Simulation summary

Cu3MoO6 [P1] was studied in r2SCAN+U, where its shear modulus equals 43 GPa and its Young's modulus (Y) equals 111 GPa.
Within r²SCAN, tetragonal AsGeZr [P4/nmm] is found to have a shear modulus of 66 GPa and a Young's modulus (Y) of 166 GPa.
Within r²SCAN, cubic O6RbTe2 [Fd-3m] is found to have a shear modulus of 66 GPa and a Young's modulus (Y) of 168 GPa.
rhombohedral GeTe was studied in r2SCAN+rVV10, where its shear modulus equals 29 GPa and its Young's modulus (Y) equals 68 GPa. When it is measured, the shear modulus is 23.4 GPa (ultrasonic pulse-echo time of flight) and the Young's modulus is 58.5 GPa (rhombohedral, ceramic, 300 K, derived from ultrasonic sound velocities).
Within r²SCAN, CuBe [Pm-3m] is found to have a shear modulus of 81 GPa and a Young's modulus (Y) of 206 GPa.
Within r2SCAN+rVV10, monoclinic GeSnTe2 [Pm] is found to have a shear modulus of 23 GPa and a Young's modulus (Y) of 57 GPa.
Within r2SCAN+U, trigonal Mg2O3V [P-3m1] is found to have a shear modulus of 125 GPa and a Young's modulus (Y) of 303 GPa.
rhombohedral CaMnO3 [R-3] was studied in r2SCAN+U, where its shear modulus equals 66 GPa and its Young's modulus (Y) equals 173 GPa.
Within r²SCAN, InPS4 [I-4] is found to have a shear modulus of 13 GPa and a Young's modulus (Y) of 33 GPa.
orthorhombic Ag2I3Rb [Pmn2_1] was studied in r2SCAN+rVV10, where its shear modulus equals 4 GPa and its Young's modulus (Y) equals 10 GPa.
Within r²SCAN, CaFe2O4-type O4SrY2 is found to have a shear modulus of 68 GPa and a Young's modulus (Y) of 173 GPa. Experiment gives O4SrY2 (Pnma) a shear modulus of 64 GPa (polycrystal, 99% dense, ultrasonic pulse-echo) and a Young's modulus of 162 GPa (polycrystal, 99% dense, ultrasonic pulse-echo).
Within r²SCAN, monoclinic GeSi5TaW2 [C2] is found to have a shear modulus of 159 GPa and a Young's modulus (Y) of 383 GPa.
orthorhombic AsBrHgZn [Pna2_1] was studied in r²SCAN, where its shear modulus equals 9 GPa and its Young's modulus (Y) equals 22 GPa.
monoclinic S5V3 [C2/m] was studied in r²SCAN, where its shear modulus equals 30 GPa and its Young's modulus (Y) equals 72 GPa.
Be2Ge [Fm-3m] was studied in r²SCAN, where its shear modulus equals 67 GPa and its Young's modulus (Y) equals 164 GPa.
Within r²SCAN, rhombohedral Ge4O4Si8ThY2 [R-3m] is found to have a shear modulus of 68 GPa and a Young's modulus (Y) of 168 GPa.
Ba2MgTaO6 [Fm-3m] was studied in r²SCAN, where its shear modulus equals 68 GPa and its Young's modulus (Y) equals 172 GPa.
Within r²SCAN, L10 MnPd [P4/mmm] is found to have a shear modulus of 74 GPa and a Young's modulus (Y) of 188 GPa.
Within r²SCAN, Ge2W3O13 [P1] is found to have a shear modulus of 28 GPa and a Young's modulus (Y) of 69 GPa.
Within r2SCAN+rVV10, rhombohedral S2Te [R-3m] is found to have a shear modulus of 17 GPa and a Young's modulus (Y) of 44 GPa.
Na2CaNb3N6 [C2/m] was studied in PBEsol, where its shear modulus equals 122 GPa and its Young's modulus (Y) equals 294 GPa.
cubic KO3Ta was studied in r²SCAN, where its shear modulus equals 135 GPa and its Young's modulus (Y) equals 334 GPa. In the lab, it shows a shear modulus of 124 GPa and a Young's modulus of 316 GPa.
Within r2SCAN+rVV10, tetragonal Se4Si [P-4] is found to have a shear modulus of 16 GPa and a Young's modulus (Y) of 38 GPa.
Within r²SCAN, trigonal Cs3F2O6ScSi2 [P-3m1] is found to have a shear modulus of 27 GPa and a Young's modulus (Y) of 72 GPa.